Simulation summary

* AlInP2 (No. 156): PBEsol (remark: without LO-TO splitting) highest zone-center phonon 410 cm⁻¹
* wurtzite MgO (P63mc): PBE (remark: without LO-TO splitting) highest zone-center phonon 513 cm⁻¹; vs measured: MgO (rocksalt, Fm-3m): highest zone-centre phonon 396 cm⁻¹ (single crystal, 300 K, infrared spectroscopic ellipsometry)
* CdPbTi2 (No. 47), +0.75% isotropic strain within the (001) plane: PBE (remark: without LO-TO splitting) highest zone-center phonon 210 cm⁻¹
* 1T-PtS2 (No. 164), cell parameters taken from PtSe2: PBE+D3(BJ) (remark: without LO-TO splitting) highest zone-center phonon 303 cm⁻¹; vs measured: PtS2 (P-3m1): highest zone-centre phonon 343 cm⁻¹ (film, Raman)